Computed values

Zn₅S₃F₄ (space group C222₁, No. 20) | r2SCAN+rVV10 | magnetic moment: 0.00 Bohr magnetons per atom
KSc₃O₅ (space group Pnma, No. 62) | r2SCAN+rVV10 | atomic volume: 13.6 Å³/atom
ScGe4Te2 (space group R-3m), (0001) surface | r²SCAN | work function φ: 5.56 eV
Sr₃Sc₄O₉ (space group R3, No. 146) | a switching path (energies and Berry phases in r2SCAN) | theoretical polarization switching field: 7.2 MV/cm
Ta₃VAsP₃ (space group Pmm2, No. 25) | PBEsol | mass density: 10.39 g/cm3 | E_hull (compound itself excluded from the hull): 15 meV atom⁻¹ | DOS at the Fermi level: 0.06 per eV per atom
MgSnN₂ (space group P4̄m2, No. 115) | HSE06 | computed electronic band gap: 2.02 eV; vs expt.: MgSnN2 (alloy, Fm-3m): band gap = 2.3 eV
Ta2S3 (space group P21/m) | r²SCAN | E_f: -1.15 eV/atom
Hf2Zr5B4N4 (space group R-3m) | r²SCAN | atomic volume: 12.1 Å³/atom